First-principles data

- titanium(IV) oxide(B), P_O (site 2 of 4), 1 in 24: GGA-PBEsol (remark: doubtful) calculated maximum gap around the Fermi energy 1.379 eV [expt.: TiO2 (TiO2 (B), C2/m): band gap = 3.0 eV (n-type)]
- Mg₄Zn₄S₇Se (P3m1): PBEsol0 calculated maximum gap around the Fermi energy 3.757 eV, calculated E_gap (HOMO-LUMO) 3.757 eV
- Mg₂SnZnO₄ (Pmm2), Au_Zn, 1 in 4: rVV10 calculated maximum gap around the Fermi energy 0.688 eV, calculated E_gap (HOMO-LUMO) 0.000 eV
- tetragonal SrTiO3 (I4/mcm), Bi substituting for Sr, 12.5% Bi: HSE06 calculated maximum gap around the Fermi energy 3.506 eV, calculated E_gap (HOMO-LUMO) 0.000 eV [expt.: undoped SrTiO3 (perovskite, I4/mcm): band gap = 3.22 eV (single crystal, 8 K, photoluminescence)]